DFT results

We ran SevenNet-l3i5 (machine-learned potential) on CdMnTe2 (space group Cm, #8) (+1.5% uniaxial strain along [100]) and found that its volume is 34.3 Å³ per atom.
When SiGe (space group P-6m2) (-1.5% biaxial strain in the (10-10) plane) is calculated with MACE-MPA-0 (machine-learned potential), the volume is 21.4 Å³ per atom.
We ran GGA-PBEsol on cubic CsPbF3 (space group Pm-3m) and found that its volume is 22.2 Å³ per atom. Experiment gives it a volume of 21.77 Å³/atom (diffraction).
When PdNi3Al4 (space group P4/mmm, #123) is calculated with optB88-vdW, the volume is 12.9 Å³ per atom.
When Cd2Zn4S3Te3 (space group Cm, #8) (+3% biaxial strain in the (001) plane) is calculated with GGA-PBE, the volume is 27.3 Å³ per atom.
When ScSn2BiO6 (space group Imm2, #44) (-1.5% biaxial strain in the (001) plane) is calculated with GGA-PBE, the volume is 15.3 Å³ per atom.
We ran GGA-PBE on ordered Hf0.5Zr0.5C (space group R-3m, #166) and found that its volume is 12.8 Å³ per atom.
When HgAl2Te4 (space group I-4) is calculated with PET-OMAD-S (machine-learned potential), the volume is 31.6 Å³ per atom.